PET-OMat-S (machine-learned potential) gives trigonal TaZrC2 (P-3m1, no. 164) a formation energy of -0.79 eV per atom.
PBE+D3(BJ) predicts that monoclinic Br2Cl3F3 (Cm, no. 8) (-1.2% strain applied along the [010] axis) has an energy relative to the unstrained cell of 0.401 meV/atom and a uniaxial stress, positive in tension of -0.173 GPa.
revPBE predicts that an isolated sheet of GeS (-2.4% in-plane biaxial strain) has an ionization energy of 5.09 eV.
r2SCAN gives an isolated sheet of Pd5CoBr2 a magnetic moment of 0.56 μB per atom.
PBE predicts that tetragonal Nb5As4 (I4/m, no. 87) has a volume of 18.9 Å³ per atom.
LDA gives orthorhombic SnGeSeTe (Pmn21, no. 31) ((010) plane strained biaxially by -1.5%) a calculated band gap of 0.00 eV.
SevenNet-l3i5 (machine-learned potential) predicts that rhombohedral NbVLi2S6 (R-3, no. 148) has an elastic constant C44 of 41.81 GPa.
When TiO2 (anatase, I41/amd) is measured, the electron mass is 1 m_e (smallest effective mass, slightly oxygen-deficient). LDA predicts that cubic TiO2 (Fd-3m, no. 227) has an electron effective mass of 0.89 electron masses.
Experiment gives TiSrO3 (Pm-3m) a volume of 11.91 Å³/atom (diffraction). MACE-MPA-0 (machine-learned potential) gives tetragonal TiSrO3 (P4mm, no. 99) a volume of 12.3 Å³ per atom.
PBEsol gives monoclinic VNb2TaO10 (Pm, no. 6) (+2% strain along [010], no Poisson relaxation) an electron effective mass of 1.89 electron masses.
PET-MAD-S 1.6 (machine-learned potential) gives trigonal Zr4Ge3Sn (P3m1, no. 156) a volume of 22.2 Å³ per atom.
PBEsol predicts that CrW2CN2 (Imm2) (remark: not the ground state) has a formation energy of -0.14 eV per atom.
PBEsol predicts that rhombohedral GeSi11C2 (R3m, no. 160) ((0001) plane strained biaxially by +2.4%) has a lattice constant a of 3.719 Å, a lattice constant c of 62.89 Å, a density of 2.683 g/cm³, a mean distance to the nearest neighbour of 2.184 Å, a shortest distance from Ge to its first shell of neighbours of 2.326 Å and a longest distance from Ge to its first shell of neighbours of 2.378 Å.
r2SCAN gives orthorhombic NbTa6C7 (Immm, no. 71) ((010) plane strained biaxially by +2%) a density of states within about 0.4 eV of the Fermi level of 0.323 states/eV per atom and a mean in-plane stress, positive in tension of 15.02 GPa.
PW91 gives monoclinic Nb2TaCO2 (Cm, no. 8) a density of states within about 0.2 eV of the Fermi level of 0.511 states/eV per atom.
PBE gives Li16Ta2N8O (R-3) (-1.5% biaxial strain in the (0001) plane) (remark: doubtful) a hole mass (harmonic mean over directions) of 2.829 m_e.